Formula  Symmetry  Case  Theory  Remark  Result  observed
wurtzite-stannite MgCu₂SiSe₄  -  (010) biaxial strain, ε = +3%  DFT (r2SCAN)  -  unit-cell edge length a 8.187 Å; cell parameter along the b axis 6.607 Å; lattice constant c 6.709 Å; calculated density 4.533 g/cm^3; average distance from each atom to its closest neighbor 2.377 Å; minimum first-shell distance around Si 2.295 Å  MgCu2SiSe4 (Pmn21): a = 7.953, b = 6.797, c = 6.507 Å (single crystal, 293 K, single-crystal X-ray diffraction, on the paper's own axes); unstrained MgCu2SiSe4 (orthorhombic, Pmn21): density = 4.676 g/cm³ (single crystal, calculated from X-ray cell)
Ag3Cu3Pt  Cmcm  -  DFT (r2SCAN)  -  unit-cell edge length a 3.962 Å; cell parameter along the b axis 26.01 Å; lattice constant c 3.955 Å; calculated density 11.56 g/cm^3; average distance from each atom to its closest neighbor 2.634 Å; minimum first-shell distance around Cu 2.466 Å  -
Hf₂VS₆  R3̄  P = 3 GPa  r2SCAN+D3(BJ)  doubtful: the run may have ended in a false, metastable or unconverged electronic or spin state  unit-cell edge length a 6.029 Å; lattice constant c 16.56 Å; calculated density 5.737 g/cm^3; average distance from each atom to its closest neighbor 2.420 Å; relative volume change -5.984 %  -
inverse perovskite Sr₃GeO  Pnma  P = 4 GPa  DFT (r2SCAN)  -  unit-cell edge length a 6.980 Å; cell parameter along the b axis 9.892 Å; lattice constant c 6.997 Å; calculated density 4.832 g/cm^3; average distance from each atom to its closest neighbor 2.626 Å; minimum first-shell distance around Ge 3.122 Å  Sr3GeO (Pnma): a = 7.15, b = 10.1, c = 7.13 Å (X-ray diffraction, on the paper's own axes)
RhNiCu₃Al₅  P4mm  -  DFT (r2SCAN)  -  unit-cell edge length a 2.972 Å; lattice constant c 14.44 Å; calculated density 6.345 g/cm^3; average distance from each atom to its closest neighbor 2.538 Å; minimum first-shell distance around Al 2.480 Å; maximum first-shell Al–neighbour separation r_max 2.972 Å  -
MgZnS2  Pmc21  -1.2% uniaxial strain along [010]  hybrid DFT (HSE06)  -  unit-cell edge length a 3.940 Å; cell parameter along the b axis 6.727 Å; lattice constant c 6.395 Å; calculated density 3.014 g/cm^3; average distance from each atom to its closest neighbor 2.370 Å; minimum first-shell distance around S 2.342 Å  -
Ir₂Ni₂Cu₂AlGa₅  I4mm  P = 8 GPa  DFT (r2SCAN)  -  unit-cell edge length a 4.180 Å; lattice constant c 17.11 Å; calculated density 11.16 g/cm^3; average distance from each atom to its closest neighbor 2.507 Å; minimum first-shell distance around Ni 2.466 Å; maximum first-shell Ni–neighbour separation r_max 2.955 Å  -
YRu₃AlSn  P6₃/mmc  -  DFT (r2SCAN)  -  unit-cell edge length a 5.582 Å; lattice constant c 8.073 Å; calculated density 8.198 g/cm^3; average distance from each atom to its closest neighbor 2.689 Å; minimum first-shell distance around Y 3.223 Å; maximum first-shell Y–neighbour separation r_max 3.444 Å  -
C₁₄H₁₄Cl₂N₂O₄Pt  C2/c  P = 4.5 GPa  HSE06+D3  -  unit-cell edge length a 12.92 Å; cell parameter along the b axis 7.916 Å; lattice constant c 13.12 Å; calculated density 2.689 g/cm^3; average distance from each atom to its closest neighbor 1.227 Å; minimum first-shell distance around N 1.336 Å  C14H14Cl2N2O4Pt (C2/c): a = 13.056, b = 8.203, c = 15.312 Å (single crystal, 150 K, single-crystal X-ray diffraction, on the paper's own axes)
PdPtB  P2/m  (001) biaxial strain, ε = +2.25%  DFT (r2SCAN)  -  unit-cell edge length a 4.635 Å; cell parameter along the b axis 3.273 Å; lattice constant c 5.168 Å; calculated density 13.24 g/cm^3; average distance from each atom to its closest neighbor 2.121 Å; minimum first-shell distance around B 2.090 Å  -
Mg₃Zn₃Se₅Te  P3m1  -  DFT (r2SCAN)  -  unit-cell edge length a 4.159 Å; lattice constant c 20.42 Å; calculated density 4.298 g/cm^3; average distance from each atom to its closest neighbor 2.508 Å  -
Sn₈S₄SeTe₃  C2/m  +2% uniaxial strain parallel to [001]  DFT (r2SCAN)  -  unit-cell edge length a 14.04 Å; cell parameter along the b axis 4.260 Å; lattice constant c 15.16 Å; calculated density 5.741 g/cm^3; average distance from each atom to its closest neighbor 2.919 Å; minimum first-shell distance around S 2.851 Å  -
ZnGeH6  R-3  -  DFT (PBEsol)  -  unit-cell edge length a 4.875 Å; lattice constant c 11.94 Å; calculated density 2.919 g/cm^3; average distance from each atom to its closest neighbor 1.710 Å  -
MgIrZn₂O₆  R3  P = 5 GPa  DFT (r2SCAN)  -  unit-cell edge length a 5.132 Å; lattice constant c 13.41 Å; calculated density 7.220 g/cm^3; average distance from each atom to its closest neighbor 1.944 Å  -
Ag2O3  Fdd2  -  hybrid DFT (HSE06)  -  unit-cell edge length a 10.44 Å; cell parameter along the b axis 12.76 Å; lattice constant c 3.807 Å; calculated density 6.907 g/cm^3; average distance from each atom to its closest neighbor 1.960 Å; minimum first-shell distance around Ag 1.939 Å  a = 10.49, b = 12.869, c = 3.664 Å (diffraction, on the paper's own axes), density = 7.084 g/cm³
Nb₁₁Ru  Immm  -  DFT (r2SCAN)  -  unit-cell edge length a 4.671 Å; cell parameter along the b axis 6.556 Å; lattice constant c 13.72 Å; calculated density 8.877 g/cm^3; average distance from each atom to its closest neighbor 2.787 Å; minimum first-shell distance around Nb 2.767 Å  -